Calculated properties

Within r2SCAN+U, Ti19V4O48 (space group Cm, monoclinic) is found to have a net moment of 0.00 μB/atom.
Within a hydrogen-like model (on r2SCAN's band mass), indium incorporated on the cadmium sublattice in LiCu2Cd4Ga3Se10 (space group C2, monoclinic) (remark: a hydrogen-like estimate) is found to have a dopant donor level below the conduction-band bottom of 0.02 eV and a defect's deepest level, from the nearer band edge of 0.02 eV.
PaTc3B2 (space group P6/mmm, hexagonal) was studied in r2SCAN, where its volume equals 13.6 Å³/atom.
Within r2SCAN, W2SeS3 (space group Pnma) is found to have a shear modulus of 30 GPa and a Young's modulus of 72 GPa.
Within r2SCAN, the (0 1 0) surface plane of TaNi4Pb (space group Cmcm, orthorhombic) is found to have an adsorption energy of whole H2S in r2SCAN of -0.12 eV.
AcB6 (space group Pm-3m, cubic) was studied in revTPSS, where its calculated band gap equals 0.00 eV.
Chlorine incorporated on the selenium sublattice in Y7As3Se6 (space group C2/m, monoclinic) was studied in a hydrogen-like model (on r2SCAN+rVV10's band mass) (remark: a hydrogen-like estimate), where its Cl's donor level below the conduction-band bottom equals 0.01 eV and its defect's deepest level, from the nearer band edge equals 0.01 eV.
The (010) surface of RbSrCl3 (space group Pnma) was studied in r2SCAN, where its surface energy equals 0.24 J/m2.
The (0001) surface of NaW3C2N2 (space group P63/mmc) (slab: large) was studied in RPBE, where its adsorption energy of O by RPBE equals 0.73 eV.
AlMo(PO4)3 (space group P21/c) was studied in HSE06, where its calculated least direct gap equals 2.84 eV.
CrSe2 (space group C2/m, monoclinic) was studied in r2SCAN, where its calculated band gap equals 0.00 eV. Experimentally, CrSe2 (1H (trigonal prismatic) monolayer, P63/mmc) has a band gap of 0.75 eV (monolayer, film, nanostructure, scanning tunneling spectroscopy).
Co3N (space group P6322) was studied in r2SCAN, where its bulk modulus equals 203 GPa.
BaCaSb (space group I4/mmm, tetragonal) was studied in r2SCAN+rVV10, where its energy of formation equals -1.16 eV/atom.
BaNbF6 (space group C2/m, monoclinic) was studied in r2SCAN, where its volume equals 15.2 Å³/atom.
Within r2SCAN, Cs2NiPd29S4 (space group P1, triclinic) is found to have a density of 8.92 g/cm³, a cohesive energy of 3.96 eV/atom and a states at Fermi level of 1.032 per eV per atom.
Within r2SCAN+rVV10, Y5Te6 (space group R-3m, rhombohedral) (nonmagnetic calculation) is found to have an energy of formation of -1.57 eV/atom.